Computed values

Crystal; Space group; Case; Method; Result; lab value
cubic perovskite KSnI3; Pm-3m; -; r2SCAN meta-GGA; "lattice constant a 6.197 Å; density 3.758 g/cm³; mean distance to the nearest neighbour 3.355 Å"; -
FeB-type hafnium monosilicide; -; ε_[100] = -1%, uniaxial; GGA-PBE; "lattice constant a 6.829 Å; lattice constant b 3.808 Å; lattice constant c 5.253 Å; density 10.04 g/cm³; mean distance to the nearest neighbour 2.592 Å; shortest distance from Hf to its first shell of neighbours 2.708 Å"; "HfSi (Pnma): a = 6.889, b = 3.772, c = 5.223 Å (diffraction, on the paper's own axes); unstrained HfSi (FeB type, Pnma): density = 10.27 g/cm³"